With vdW-DF3-opt2, we obtain for Ge3Si5 in I-42m a volume of 21.2 Å³/atom. With r²SCAN, we obtain for LaAu<sub>2</sub>ZnSn in No. 22 a volume of 22.5 Å³/atom. With DD-RSH-CAM, we obtain for PbHfO<sub>3</sub> in No. 148 a theoretical band gap of 4.73 eV. In experiments on PbHfO3 (perovskite, Pbam), the band gap is 3.4 eV (optical measurement). With SCAN, we obtain for Ca4SnGeP4 in Cm (remark: doubtful: it includes the strain energy of another functional's geometry) an energy of formation of -0.90 eV/atom. Calculations on ScSbO<sub>4</sub> in No. 65 (-0.8% uniaxial deformation along [010]) with r²SCAN yield a longest distance from Sb to its first shell of neighbours of 2.027 Å and a mean transverse strain of 0.089 %. Calculations on CrC in Fm-3m (+0.8% biaxial strain in the (110) plane) with r²SCAN yield a net moment of 0.94 μB/atom. With HSE, we obtain for D03 Cu<sub>3</sub>Al (-1.5% uniaxial deformation along [111]) (remark: without LO-TO splitting) a top optical phonon of 299 cm-1. Calculations on Hf2WPd in Cmmm with r²SCAN yield a lattice constant a of 4.689 Å, a lattice constant b of 4.693 Å, a lattice constant c of 6.599 Å, a density of 14.80 g/cm³, a mean distance to the nearest neighbour of 2.853 Å and a mean distance from Pd to its 8 nearest neighbours of 2.895 Å. With r²SCAN-L, we obtain for CrB-type VB an energy of formation of -0.85 eV/atom. Measurements on it find a formation enthalpy of -138.49 kJ/mol (298 K). Calculations on AlB2-type YSi<sub>2</sub> (+3.6% strain along [1-100], no Poisson relaxation) with SevenNet-0 (machine-learned potential) yield an energy relative to the unstrained cell of 6.839 meV/atom and a uniaxial stress, positive in tension of 3.063 GPa. With MACE-MPA-0 (machine-learned potential), we obtain for Cs<sub>2</sub>Pd<sub>3</sub>Se<sub>4</sub> in No. 69 an energy of formation of -0.76 eV/atom. Calculations on Sc6IrRuPt4 in C2/m, no. 12 with HSE yield an energy of formation of -1.25 eV/atom. With PET-OMAD-S (machine-learned potential), we obtain for ordered In<sub>0.25</sub>Ga<sub>0.75</sub>P<sub>0.5</sub>As<sub>0.5</sub> in No. 8 an energy of formation of -0.31 eV/atom. Calculations on CsRbKP in F-43m with LDA yield a mean electron mass of 0.13 m_e. Calculations on BaSrCu2As2 in P-3m1 (on the lattice of BaSrPt2As2) with HSE yield a density of states within about 0.2 eV of the Fermi level of 0.069 states/eV per atom. With HSE06+D3, we obtain for LaFCl<sub>2</sub> in No. 194 a lowest optical phonon at the zone centre (negative if imaginary) of 17.00 cm⁻¹. Calculations on ordered Sc<sub>0.75</sub>Al<sub>0.25</sub>N in No. 139 (at 10 gigapascals) with r²SCAN yield a volume of 10.3 Å³/atom. Calculations on ZrTiGe2Si2 in C2 with r²SCAN yield an electron-phonon coupling constant λ of 0.376 and an electrons' mean free path at 300 K of 9.609 nm. Calculations on Y2CoGe in Amm2 with PET-OMat-S (machine-learned potential) (remark: without LO-TO splitting) yield a top optical phonon of 213 cm-1. Calculations on AuBiIn in F-43m with HSE yield a theoretical band gap of 0.00 eV. Calculations on ordered ZnS<sub>0.5</sub>Te<sub>0.5</sub> in No. 156 (+3% uniaxial deformation along [0001]) with r²SCAN yield an energy relative to the unstrained cell of 6.795 meV/atom and a uniaxial stress, positive in tension of 3.150 GPa. Calculations on CoIr<sub>3</sub>Sb<sub>4</sub>Se<sub>4</sub> in No. 146 with MS-PBEl yield a theoretical band gap of 0.93 eV. With PET-OMat-S (machine-learned potential), we obtain for YTi<sub>2</sub>Mn<sub>3</sub> in No. 123 (in the unit cell of YTi<sub>2</sub>Ru<sub>3</sub>) a lowest optical phonon at the zone centre (negative if imaginary) of 82.02 cm⁻¹. Calculations on InGa3As3Sb in P3m1 with GGA-PBEsol yield an elastic constant C44 of 26.77 GPa, a Poisson's ratio (Hill average) of 0.274, a Vickers hardness (empirical estimate) of 4.775 GPa, a longitudinal speed of sound in a polycrystal of 4.312 km/s, a transverse speed of sound in a polycrystal of 2.407 km/s and an elastic Debye temperature of 271.1 K.